{"formula": "Sc3InN4", "sg": "P4/mmm", "xc": "DFT-PBE", "a-axis length [angstrom]": 3.220, "lattice constant c [angstrom]": 9.176}
{"formula": "Pb2LaNbS3O3", "sg": "Pmm2", "xc": "MACE-MPA-0 (machine-learned potential)", "remark": "doubtful: the cell and its end members may not have kept one structure", "formation energy referenced to the Pmm2 phases of Pb2LaNbO6 and Pb2LaNbS6 [meV/atom]": -21.57}
{"formula": "Bh CoPt(11-20) surface", "case": "t_film = 8.0 Å", "xc": "DFT-PBE", "DOS within ~0.2 eV of EF [states/eV per atom]": 1.302, "degree of spin polarisation around EF [%]": -75.83, "largest on-site spin moment [μB]": 2.068}
{"formula": "A15 V3Al", "case": "Pb(Al) defect, 1-in-8 replacement", "xc": "DFT-PBE", "a-axis length [angstrom]": 4.846, "average distance from the impurity site to the 12 nearest atoms [angstrom]": 2.827, "change in average atomic volume [%]": 1.851}
{"formula": "Pt4SeS7", "sg": "P3m1", "case": "2D form, 3 layers thick", "xc": "PET-OMat-S+D3(BJ) (machine-learned potential)", "cleavage energy Ecl [J/m^2]": 0.65}
{"formula": "Si3Ge2Sn", "sg": "P3m1", "case": "H(i)⁰ defect, 24 atoms per supercell, pure elements as reference", "xc": "optB86b-vdW", "remark": "doubtful: it includes the strain energy of another functional's geometry", "defect formation energy [eV]": 1.14}
{"formula": "PbS(10-10) surface", "sg": "P6_3mc", "case": "t_film = 3.6 Å", "xc": "DFT-HSE06", "calculated bandgap [eV]": 1.43, "measured": "bulk PbS (rock salt): band gap = 0.4 eV (end member of PbS-SrS alloy series)"}
{"formula": "Mg2SnO4", "sg": "Pbam", "case": "(010) surface, 4.9 Å film", "xc": "DFT-PBE", "conduction band minimum below the vacuum level [eV]": 3.43}
{"formula": "MgZnF4(100) surface", "sg": "Cmmm", "case": "t_film = 9.7 Å", "xc": "HSE06@PBE", "conduction band minimum below the vacuum level [eV]": 3.76}
{"formula": "AlF3", "sg": "Pm-3m", "xc": "DFT-PBEsol", "a-axis length [angstrom]": 3.614}
{"formula": "Y3InP4", "sg": "Pm-3m", "xc": "SevenNet-0 (machine-learned potential)", "ν_VRH": 0.295, "polycrystalline longitudinal sound velocity [km s⁻¹]": 5.616, "isotropic aggregate VS [km s⁻¹]": 3.027, "elastic Debye temperature θD [K]": 354.4}
{"formula": "LuLaPt2Bi2", "sg": "R3m", "case": "V(Pt)⁰ defect (next to 4 Bi, 1 La and 3 Lu), periodic cell with 24 atoms", "xc": "DFT-PBE", "average outward breathing displacement of the defect's nearest neighbours [angstrom]": -0.047, "maximum atomic displacement in the host lattice [angstrom]": 0.130}
{"formula": "MnAl2O4 spinel", "case": "Bi(Mn) defect, 1-in-8 replacement", "xc": "HSEsol", "calculated largest energy gap near the Fermi level [eV]": 3.751, "calculated highest occupied to lowest unoccupied eigenvalue gap [eV]": 0.642, "net spin magnetization integrated over the cell [μB]": 4, "largest on-site spin moment [μB]": 4.483}
{"formula": "RuCo2NiSi8", "sg": "P2/m", "xc": "DFT-PBE", "atomic volume [Å³ per atom]": 13.5}
{"formula": "LiFeAs", "sg": "P4/nmm", "xc": "DFT-PBE", "remark": "doubtful", "atomic volume [Å³ per atom]": 14.7, "measured": "volume = 14.94 Å³/atom (100 K, diffraction)"}
{"formula": "CdSiAs2", "sg": "R3m", "xc": "PET-OMat-S (machine-learned potential)", "remark": "without LO-TO splitting", "highest phonon wavenumber at q = 0 (without LO–TO splitting) [cm⁻¹]": 381}
{"formula": "ScTaO4", "sg": "I-4m2", "case": "Cl substituting for O (next to 1 Sc and 2 Ta), 1 in 20", "xc": "revPBE", "remark": "doubtful: it includes the strain energy of another functional's geometry", "substitution energy [eV]": 3.66}
{"formula": "FeCo3Ni4B4", "sg": "Amm2", "xc": "vdW-DF-cx", "calculated bandgap [eV]": 0.00}
{"formula": "Ti2Mo2CN(100) surface", "sg": "I-4m2", "case": "t_film = 4.2 Å", "xc": "r2SCAN+rVV10", "DOS within ~0.2 eV of EF [states/eV per atom]": 0.657}
{"formula": "GaAlN2", "sg": "P3m1", "xc": "DFT (LDA)", "calculated largest energy gap near the Fermi level [eV]": 2.702, "calculated highest occupied to lowest unoccupied eigenvalue gap [eV]": 2.702}
{"formula": "Be2YN2Br(11-20) surface", "sg": "P-6m2", "case": "t_film = 6.3 Å", "xc": "DFT-r2SCAN", "remark": "doubtful: the cells may differ in a second way, such as a distortion that only some of them made, so their differences needn't come from the stated change", "valence band maximum below the vacuum level [eV]": 3.76}
{"formula": "BeCl2", "sg": "P-3m1", "case": "2D form, 1L nanosheet", "xc": "rSCAN", "conduction band minimum below the vacuum level [eV]": 1.56}
{"formula": "W2MoSi3Ge3", "sg": "C2", "xc": "DFT-PBE", "average distance between Si and its 10 nearest neighbours [angstrom]": 2.688, "average distance between Ge and its 10 nearest neighbours [angstrom]": 2.691}
{"formula": "Ni3Sn4", "sg": "C2/m", "case": "(110) surface, 11.6 Å film", "xc": "DFT-PBE", "mean nearest-neighbour distance [angstrom]": 2.572, "film thickness measured between the outermost atomic centers [angstrom]": 10.88, "minimum distance between any two atoms [angstrom]": 2.543}